Calculated properties

SCAN predicts that Ta5Ru3 (space group Cmmm) has an average volume per atom of 15.8 Å³ per atom.
PET-OMAD-S (machine-learned potential) predicts that MgSr4AsP7 (space group Cm) has an average volume per atom of 24.2 Å³ per atom.
PET-OMAD-S (machine-learned potential) gives CO2 (space group P43212) an average volume per atom of 7.5 Å³ per atom. Experimentally, CO2 (Pa-3) has a volume of 14.82 Å³/atom (150 K, diffraction).
LC-ωPBE predicts that SnPb2MgS4 (space group P2/m) has an average volume per atom of 23.6 Å³ per atom.